First-principles data

BCo2Pd (space group Pnma) was studied in MACE-MPA-0 (machine-learned potential), where its volume equals 10.6 Å³ per atom.
Within PET-OMat-S (machine-learned potential), cubic double perovskite Ba2BiO6Ta (-2% uniaxial deformation along [001]) is found to have an energy relative to the unstrained cell of 4.845 meV/atom and a uniaxial stress, positive in tension of -4.902 GPa.
Within rSCAN, GeMoSi3W (space group Cm) is found to have a computed band gap of 0.00 eV.
AlCoPtTi (space group Pmmm) was studied in PBE, where its lattice constant a equals 3.369 Å, its lattice constant b equals 4.031 Å, its lattice constant c equals 4.160 Å, its density equals 9.665 g/cm³, its mean distance to the nearest neighbour equals 2.627 Å and its shortest distance from Ti to its first shell of neighbours equals 2.627 Å.
CdMn4P4S (space group I4/mmm) was studied in MACE-MPA-0 (machine-learned potential), where its volume equals 17.8 Å³ per atom.
Within PBE, L10 GaTi (space group P4/mmm) (+2.4% biaxial strain parallel to (001)) is found to have a lowest optical phonon at the zone centre (negative if imaginary) of 188.8 cm⁻¹.
AgPb2Sn2 (space group Ccc2) was studied in r2SCAN, where its density equals 9.150 g/cm³, its mean distance to the nearest neighbour equals 2.941 Å, its lattice constant a equals 6.846 Å and its mean distance from the Ag site to its 8 nearest neighbours equals 2.966 Å.
Al5As7Ga2 (space group C2) was studied in PBE0@PBE, where its computed band gap equals 2.71 eV.
Within PET-OMAD-S (machine-learned potential), Hg2SeTe (space group P-4m2) is found to have a shear modulus (Hill average) of 12.46 GPa, a Young's modulus (Hill average) of 34.23 GPa, an elastic constant C11 of 69.54 GPa, an elastic constant C12 of 26.58 GPa, an elastic constant C13 of 39.87 GPa and an elastic constant C33 of 54.14 GPa.
Within PBE, HgMg2SeTe2 (space group I-4m2) (lattice fixed to that of HgCd2SeTe2) is found to have a computed band gap of 0.60 eV.
Within MACE-MPA-0+D3(BJ) (machine-learned potential), Sr2ZrO4 (space group Pbam) is found to have a volume of 15.1 Å³ per atom.
Within PBEsol, Ga6N5P (space group P3m1) (+1% biaxial strain parallel to (0001)) is found to have a volume of 12.8 Å³ per atom.
Within mBJ, Ge2O6TiZr (space group Amm2) is found to have a mean electron mass of 2.04 electron masses.
InNa3S2 (space group Pmmm) was studied in r2SCAN (remark: doubtful), where its energy of formation equals -0.77 eV per atom.
In the lab, Nb (Im-3m) shows a volume of 18.56 Å³/atom (diffraction). Nb (space group Im-3m) was studied in PBE, where its volume equals 18.3 Å³ per atom.
Within PBEsol, C3GeSi3Sn (space group P3m1) is found to have a lattice constant a of 3.350 Å, a lattice constant c of 11.46 Å, a density of 4.646 g/cm³, a mean distance to the nearest neighbour of 1.962 Å, a shortest distance from Ge to its first shell of neighbours of 2.288 Å and a longest distance from Ge to its first shell of neighbours of 2.288 Å.
Ag2Au3Cd3Pd4 (space group P-3m1) was studied in PET-OMat-S (machine-learned potential), where its volume equals 17.6 Å³ per atom.
Mo2S7SeW2 (space group Pm) was studied in MACE-MPA-0+D3(BJ) (machine-learned potential), where its shear modulus (Hill average) equals 42.06 GPa, its Young's modulus (Hill average) equals 104.0 GPa and its Poisson's ratio (Hill average) equals 0.237.
Within PBEsol, Ge3Ru4Si (space group R3) is found to have a volume of 13.8 Å³ per atom.
Within PBE, Al2As4Ga3InP2 (space group P1) (36% unlike-species pairs, P1 ordering) (remark: doubtful: it includes the strain energy of another functional's geometry) is found to have an energy relative to the P1 order with 50% unlike pairs of 1.431 meV/atom.
Within LDA, BiSb3Se3Te3 (space group R3m) (P = 3 GPa) is found to have a volume of 27.3 Å³ per atom.
Ge3Ta5 (space group I4/mcm) (+1% biaxial strain parallel to (001)) was studied in PBEsol, where its density of states within about 0.4 eV of the Fermi level equals 0.387 states/eV per atom.
Ge2TaTi (space group P4/mmm) was studied in r2SCAN, where its energy of formation equals -0.17 eV per atom.
Ba2TiTaO6 (space group P4/mmm) (-1% biaxial strain in the (001) plane) was studied in PBEsol, where its lattice constant a equals 3.993 Å, its lattice constant c equals 8.127 Å, its density equals 7.684 g/cm³, its mean distance to the nearest neighbour equals 2.155 Å, its shortest distance from O to its first shell of neighbours equals 1.996 Å and its longest distance from O to its first shell of neighbours equals 2.051 Å.